Simulation summary

At the DFT-PBEsol level, monoclinic InOF (indium oxyfluoride) in P2$_1$/c (remark: without LO-TO splitting) shows a highest optical phonon frequency at Γ of 624 cm⁻¹. According to DFT-PBEsol, trigonal VTa$_4$CN$_4$ in P3m1 (remark: without LO-TO splitting) has a highest optical phonon frequency at Γ of 692 cm⁻¹. According to vdW-DF2, rhombohedral Pt$_2$NaS$_3$ in R-3m (remark: without LO-TO splitting) has a highest optical phonon frequency at Γ of 306 cm⁻¹. According to SevenNet-0 (machine-learned potential), rhombohedral ordered Hg$_{0.6}$Cd$_{0.4}$Se in R3m (using the Hg$_3$Zn$_2$Se$_5$ cell parameters) (remark: without LO-TO splitting) has a highest optical phonon frequency at Γ of 199 cm⁻¹. At the hybrid DFT (HSE06) level, tetragonal AlCd$_2$AgTe$_4$ in I-42m (+3% (001) biaxial strain) (remark: without LO-TO splitting) shows a highest optical phonon frequency at Γ of 301 cm⁻¹. According to DFT (r2SCAN), alpha-boron in R-3m (at p = 10 GPa) (remark: without LO-TO splitting) has a highest optical phonon frequency at Γ of 1248 cm⁻¹. In the lab, ZrGeO4 (I41/a) at ambient pressure shows a highest zone-centre phonon of 802 cm⁻¹ (powder, Raman spectroscopy). According to PET-OMAD-S (machine-learned potential), scheelite-type zirconium germanate (at p = 10 GPa) (remark: without LO-TO splitting) has a highest optical phonon frequency at Γ of 801 cm⁻¹. At the hybrid DFT (HSE06) level, orthorhombic Ga$_3$GeSe$_2$ in Immm (remark: without LO-TO splitting) shows a highest optical phonon frequency at Γ of 188 cm⁻¹. According to DFT-PBEsol, rhombohedral ordered In$_{0.2}$Al$_{0.8}$P$_{0.8}$As$_{0.2}$ in R3m (+2% uniaxial deformation along [1-100]) (remark: without LO-TO splitting) has a highest optical phonon frequency at Γ of 457 cm⁻¹. At the PET-MAD-S 1.6+D3(BJ) (machine-learned potential) level, MgZn5S3Se3 in P3m1 (remark: without LO-TO splitting) shows a highest optical phonon frequency at Γ of 376 cm⁻¹. According to PET-OMAD-S (machine-learned potential), rhombohedral Zn$_2$BeMgSe$_4$ in R3m (remark: without LO-TO splitting) has a highest optical phonon frequency at Γ of 520 cm⁻¹. According to DFT (r2SCAN), orthorhombic ordered Ta$_{0.5}$Nb$_{0.5}$P in Pmm2 (-1.5% (010) biaxial strain) (remark: without LO-TO splitting) has a highest optical phonon frequency at Γ of 412 cm⁻¹. At the DFT (r2SCAN) level, rhombohedral AlFe$_4$VSi$_2$ in R-3m (-1.5% (10-10) biaxial strain) (remark: without LO-TO splitting) shows a highest optical phonon frequency at Γ of 418 cm⁻¹. At the PET-MAD-S 1.6+D3(BJ) (machine-learned potential) level, trigonal Sc$_2$H$_2$IBr$_3$ in P3m1 (remark: without LO-TO splitting) shows a highest optical phonon frequency at Γ of 998 cm⁻¹. At the HSE06+D3(BJ) level, CdNSe3 in R-3 (remark: without LO-TO splitting) shows a highest optical phonon frequency at Γ of 729 cm⁻¹. According to DFT-PBEsol, tetragonal ZnPd$_3$ in I4/mmm (remark: without LO-TO splitting) has a highest optical phonon frequency at Γ of 225 cm⁻¹. According to EAM (force field), tetragonal CuAg$_2$Mo$_2$ in I4mm (ε = +2.4% along [001], all other strain components zero) (remark: doubtful: it relaxed to a cell whose proportions differ from the given one's by over 8%; without LO-TO splitting) has a highest optical phonon frequency at Γ of 194 cm⁻¹. According to PET-OMAD-S (machine-learned potential), Y3Zn2CdIn6 in C2/m (remark: without LO-TO splitting) has a highest optical phonon frequency at Γ of 181 cm⁻¹. At the DFT (r2SCAN) level, B3PAsSb in Imm2 (at 3 GPa) (remark: without LO-TO splitting) shows a highest optical phonon frequency at Γ of 747 cm⁻¹. At the Stillinger-Weber (force field) level, tetragonal ordered Cd$_{0.4}$Hg$_{0.4}$Zn$_{0.2}$S in I-4m2 (-1.5% (001) biaxial strain) (remark: without LO-TO splitting) shows a highest optical phonon frequency at Γ of 437 cm⁻¹. At the PET-OMAD-S (machine-learned potential) level, monoclinic LaCaN$_4$ in C2 (remark: without LO-TO splitting) shows a highest optical phonon frequency at Γ of 1502 cm⁻¹. According to hybrid DFT (HSE06), cubic Sn$_2$Ag in Fm-3m (remark: without LO-TO splitting) has a highest optical phonon frequency at Γ of 116 cm⁻¹. At the MACE-MPA-0 (machine-learned potential) level, tetragonal Bi$_2$O$_2$Te (bismuth oxytelluride) in I4/mmm (+0.8% (110) biaxial strain) (remark: without LO-TO splitting) shows a highest optical phonon frequency at Γ of 403 cm⁻¹. Measurements on unstrained GdScO3 (Pnma) find a highest zone-centre phonon of 669 cm⁻¹ (single crystal, polarized Raman scattering at room temperature). According to hybrid DFT (HSE06), perovskite gadolinium scandate (+2% uniaxial deformation along [100]) (remark: without LO-TO splitting) has a highest optical phonon frequency at Γ of 658 cm⁻¹.